compound & symmetry & system & functional & remark & result & observed \\
\hline
manganese bismuth sulfide MnBi₂S₄ & - & free-standing 2D crystal, biaxial strain ε_∥ = +1% & hybrid DFT (HSE06) & - & largest local magnetic moment (spin contribution) 4.485 Bohr magnetons & - \\
Mn2Sb2O5 & P-3m1 & - & rev-vdW-DF2 & - & largest local magnetic moment (spin contribution) 4.394 Bohr magnetons & - \\
manganese molybdenum nitride MnMoN₂ & P6̄m2 & - & HSEsol & - & largest local magnetic moment (spin contribution) 3.644 Bohr magnetons & - \\
calcium iron chromium oxide CaFe₃Cr₄O₁₂ & Im3̄ & - & DFT (r2SCAN) & - & largest local magnetic moment (spin contribution) 4.070 Bohr magnetons & - \\
cesium rubidium iron oxide CsRbFeO₂ & P2₁2₁2₁ & - & DFT (r2SCAN) & - & largest local magnetic moment (spin contribution) 3.480 Bohr magnetons & - \\
cesium mercury nickel fluoride CsHgNiF₆ & Imma & - & PBE+U & - & largest local magnetic moment (spin contribution) 2.290 Bohr magnetons & - \\
potassium rubidium chromium oxide KRbCr₂O₃ & R3̄m & under 3 GPa & hybrid DFT (HSE06) & - & largest local magnetic moment (spin contribution) 2.585 Bohr magnetons & - \\
ScNiP & Pnma & - & DFT (PBE) & - & largest local magnetic moment (spin contribution) 0.000 Bohr magnetons & - \\
Fe₃O₆Te & R3̄ & - & DFT (r2SCAN) & - & largest local magnetic moment (spin contribution) 3.660 Bohr magnetons & - \\
manganese bismuth chloride Mn₂BiCl & P3m1 & - & revPBE & - & largest local magnetic moment (spin contribution) 4.016 Bohr magnetons & - \\
manganese nickel nitride (Mn₃NiN) & Pm3̄m & - & DFT (PBEsol) & doubtful: the result may have an error that comes from the set-up or the analysis & largest local magnetic moment (spin contribution) 1.828 Bohr magnetons & - \\
AuEuGe₂Si & Cmmm & - & PBE+U & - & largest local magnetic moment (spin contribution) 6.720 Bohr magnetons & - \\
potassium platinum iron fluoride KPtFeF₅ & Imma & - & DFT (r2SCAN) & - & largest local magnetic moment (spin contribution) 3.710 Bohr magnetons & - \\
cobalt(II) chloride (CoCl₂) & - & free-standing 2D crystal, biaxial strain ε_∥ = +3.6% & LDA (VWN)+U & - & largest local magnetic moment (spin contribution) 2.658 Bohr magnetons & - \\
cobalt iridium nickel arsenide Co₂IrNiAs₂ & P6̄2m & - & DFT (PBE) & - & largest local magnetic moment (spin contribution) 0.520 Bohr magnetons & - \\
BrClV & Cm & under 1 GPa & PBE0 & doubtful: differences from other cells or methods may come from unequal k-meshes, smearings or other settings & largest local magnetic moment (spin contribution) 2.446 Bohr magnetons & - \\
cobalt magnesium oxide CoMg₃O₄ & Pm & - & DFT (r2SCAN) & - & largest local magnetic moment (spin contribution) 2.377 Bohr magnetons & - \\
yttrium vanadium silver oxide YV₄Ag₃O₁₂ & C2/m & - & DFT (r2SCAN) & - & largest local magnetic moment (spin contribution) 0.790 Bohr magnetons & - \\
calcium manganese antimonide CaMn₂Sb₂ & P3̄m1 & -0.8% equibiaxial strain in (0001) & BLYP & - & largest local magnetic moment (spin contribution) 3.994 Bohr magnetons; strain-induced change in total energy 0.921 meV atom⁻¹; mean in-plane stress σ_∥ (positive = tensile) -0.615 GPa & unstrained CaMn2Sb2 (trigonal CaAl2Si2-type, P-3m1): ordered moment 2.8 μB (for Mn, neutron diffraction) \\
lead hafnium manganese oxide Pb₂HfMnO₆ & P4mm & - & PBE+U & - & largest local magnetic moment (spin contribution) 3.290 Bohr magnetons & - \\
CoTiVO4 & Imma & - & PBE+U & - & largest local magnetic moment (spin contribution) 2.620 Bohr magnetons & - \\
ytterbium manganese antimonide YbMn₂Sb₂ & P3̄m1 & - & DFT (PBEsol) & 4f moments left out & largest local magnetic moment (spin contribution) 3.652 Bohr magnetons & ordered moment 3.6 μB (trigonal CaAl2Si2-type, for Mn, neutron diffraction) \\
gallium iron oxide GaFeO₃ & R3̄ & - & DFT (PBEsol) & - & largest local magnetic moment (spin contribution) 3.854 Bohr magnetons & GaFeO3 (Pna21): ordered moment 3.9 μB (for Fe, Fe1 site) \\
AgCoZr2F11 & P-1 & - & PBE+U & - & largest local magnetic moment (spin contribution) 2.820 Bohr magnetons & - \\
Ba₆Cl₂EuF₁₂ & P6̄ & - & PBE+U & - & largest local magnetic moment (spin contribution) 6.740 Bohr magnetons & - \\
sodium manganese dioxide (NaMnO₂) & P1̄ & uniaxial strain ε = +0.5% along [001] & PBE+U & - & largest local magnetic moment (spin contribution) 3.854 Bohr magnetons & unstrained NaMnO2 (P-1): ordered moment 2.92 μB (for Mn, neutron powder diffraction) \\
Gd₂Ge₃N₄O₃ & P4̄2₁m & - & PBE+U & - & largest local magnetic moment (spin contribution) 6.850 Bohr magnetons & - \\
aluminum bismuth iron oxide AlBi₂FeO₆ & R3 & - & DFT (PBE) & - & largest local magnetic moment (spin contribution) 3.719 Bohr magnetons & - \\
CsMnO₄P & Pnma & - & DFT (r2SCAN) & - & largest local magnetic moment (spin contribution) 4.500 Bohr magnetons & - \\
ZnMnS2 & Cm & - & DFT (PBE) & - & largest local magnetic moment (spin contribution) 3.920 Bohr magnetons & - \\
rubidium nickel fluoride Rb₃NiF₆ & P1̄ & - & DFT (r2SCAN) & - & largest local magnetic moment (spin contribution) 0.930 Bohr magnetons & - \\
CuCr2O4 & Fd-3m & - & HSEsol & - & largest local magnetic moment (spin contribution) 2.371 Bohr magnetons & CuCr2O4 (Fddd): ordered moment 2.61 μB (for Cr, 2 K, neutron powder diffraction) \\